Calculated properties

compound & space group & system & method & remark & ω$_{max}$(Γ) [1/cm] & observed \\
\hline
HfS$_{6}$Te$_{2}$W$_{3}$ & No. 156 & - & rVV10 & without LO-TO splitting & 385 & - \\
Ge$_{2}$Pb$_{2}$STe$_{3}$ & No. 160 & (0001) in-plane biaxial strain of +1.2% & HSE & without LO-TO splitting & 200 & - \\
CsH$_{3}$Na$_{2}$ & No. 71 & - & DFT-LDA & without LO-TO splitting & 941 & - \\
BaIn2Ga2 & I4/mmm & +1.2% biaxial strain in the (110) plane & HSE & without LO-TO splitting & 201 & - \\
GaInTi$_{6}$ & No. 187 & - & GGA-PBEsol & without LO-TO splitting & 276 & - \\
AgBi$_{3}$O$_{6}$ & No. 10 & - & MACE-MPA-0 (machine-learned potential) & without LO-TO splitting & 522 & - \\
Fe$_{3}$GaIr$_{4}$ & No. 123 & - & r²SCAN & without LO-TO splitting & 289 & - \\
CSiSn$_{6}$ & No. 156 & (0001)-plane biaxial strain: +1.5%, cell clamped out of plane & GGA-PBEsol & without LO-TO splitting & 516 & - \\
CrB-type AlZr & - & - & r²SCAN & without LO-TO splitting & 396 & - \\
F$_{6}$Rb$_{2}$Se & No. 225 & - & GGA-PBEsol & without LO-TO splitting & 527 & - \\
As$_{2}$TiZr & No. 187 & - & GGA-PBEsol & without LO-TO splitting & 302 & - \\
LuMo$_{5}$ & No. 123 & uniaxially strained by -1% along [100] & PET-OMAD-S (machine-learned potential) & without LO-TO splitting & 250 & - \\
Bi$_{5}$Ga$_{4}$In & No. 119 & in the InGa$_{4}$Sb$_{5}$ lattice & SevenNet-l3i5 (machine-learned potential) & without LO-TO splitting & 184 & - \\
CNNbTa & No. 25 & - & PET-OMat-S (machine-learned potential) & without LO-TO splitting & 625 & - \\
N$_{3}$Ti$_{2}$Y & No. 139 & - & PET-MAD-S 1.6 (machine-learned potential) & without LO-TO splitting & 610 & - \\
3R-zinc indium sulfide & - & (0001) in-plane biaxial strain of +1.5% & PET-OMAD-S+D3(BJ) (machine-learned potential) & without LO-TO splitting & 363 & - \\
β-As2Te3 & R-3m & - & CHGNet 0.3.0+D3(BJ) (machine-learned potential) & without LO-TO splitting & 193 & highest zone-centre phonon = 198.3 cm⁻¹ (powder, 295 K, Raman scattering) \\
CdPd$_{5}$ & No. 65 & - & GGA-PBEsol & without LO-TO splitting & 213 & - \\
Cl$_{3}$InLi$_{2}$ & No. 71 & - & optB86b-vdW & without LO-TO splitting & 353 & - \\
Ca4Ga6O13 & I-43m & on the lattice of Ca4Al6O13 & GGA-PBEsol & without LO-TO splitting & 764 & - \\
Li2LaAlO4 & I-42m & +1.6% biaxial strain in the (110) plane & GGA-PBEsol & without LO-TO splitting & 672 & - \\
BaCdSr$_{2}$ & No. 139 & in the BaSr$_{2}$Zn lattice & GGA-PBEsol & without LO-TO splitting & 114 & - \\
BaPt$_{3}$ & No. 166 & under uniaxial strain of -4.5% in the [11$\bar{2}$0] direction, other dimensions fixed & MACE-MPA-0 (machine-learned potential) & without LO-TO splitting & 198 & - \\
Hg$_{2}$MgSe$_{4}$Zn & No. 160 & uniaxially strained by +2.4% along [0001] & r²SCAN & without LO-TO splitting & 292 & - \\